First-principles data

Cd4 S1 Se3 (space group Cm) by HSE06 -> theoretical minimum direct band gap 1.833 eV
Nb1 P1 (space group F-43m) by PBE -> V/N 21.7 Å3/atom
Pt1 S4 Ti1 (space group P2/m) by PBE (remark: doubtful: the gap is so narrow that the bands may be inverted) -> electron band mass 0.38 m_e
C4 Mo1 Nb1 Ti2 (space group R3m) by optB88-vdW -> heat of formation -0.68 eV per atom
Ba3PbMn4O12 (space group P-3m1) by PBE (remark: not the ground state) -> magnetization M 0.60 μB per atom
Ge2 Pt5 Ru1 Si1 (space group Pm), +1% (100) biaxial strain by PET-OMat-S (machine-learned potential) -> V/N 15.6 Å3/atom
Hf3 Nb2 O10 (space group I4/mmm), +2.4% (001) biaxial strain by PET-MAD-S 1.6 (machine-learned potential) -> V/N 11.0 Å3/atom
H6 Li1 Pb1 Ti1 (space group F-43m), +1% (001) biaxial strain by PBE -> DOS near EF (about ±0.2 eV) 0.420 states/eV per atom, highest spin magnetic moment among all atomic sites 0.241 μ_B, energy difference ΔE with respect to the unstrained lattice 0.521 meV/atom, avg. in-plane stress (+ = tension) 0.680 GPa
As2 N2 Nb3 Ta1 (space group Cm) by MACE-MPA-0 (machine-learned potential) (remark: doubtful: it relaxed to a cell whose proportions differ from the given one's by over 8%) -> heat of formation -0.56 eV per atom
Cd1 Cl6 Pt1 (space group R-3) by SevenNet-l3i5 (machine-learned potential) -> Hill-averaged shear modulus GH 11.42 GPa, Hill-averaged Young's modulus 30.35 GPa, c11 44.30 GPa, c12 19.49 GPa, c13 22.40 GPa, c33 48.53 GPa
Al2PAs (space group R-3m), +2% biaxial strain in the (0001) plane, other dimensions held by PBE -> DOS near EF (about ±0.2 eV) 0.373 states/eV per atom, mean carrier speed at the Fermi energy 6.716 10⁵ m/s, energy difference ΔE with respect to the unstrained lattice 8.725 meV/atom, avg. in-plane stress (+ = tension) 3.778 GPa
Al6 As3 P1 Sb2 (space group Pmm2), uniaxially strained by +1.2% along [010] by MACE-MPA-0+D3(BJ) (machine-learned potential) -> V/N 24.2 Å3/atom
tetragonal perovskite BaTiO3, uniaxially strained by -0.5% along [001] by MACE-MPA-0 (machine-learned potential) (remark: without LO-TO splitting) -> highest-frequency Γ mode without LO–TO splitting 546 1/cm; vs measured: unstrained BaTiO3 (tetragonal perovskite, P4mm): highest zone-centre phonon 520 cm⁻¹ (powder, 300 K, Raman spectroscopy)
K1 Li1 Nb1 O6 Ta1 (space group R3) by PBEsol (remark: doubtful: the cell is unstable against strain in DFT) -> c11 142.6 GPa, c12 15.59 GPa, c13 21.48 GPa, c33 188.2 GPa, c44 -62.67 GPa
Be1 O2 Zn1 (space group Pmn21), -3% (001) biaxial strain by PBE -> avg. in-plane stress (+ = tension) -10.66 GPa
C1 Ge1 Si1 Sn1 (space group P3m1) by PBEsol+SOC -> theoretical energy band gap 0.00 eV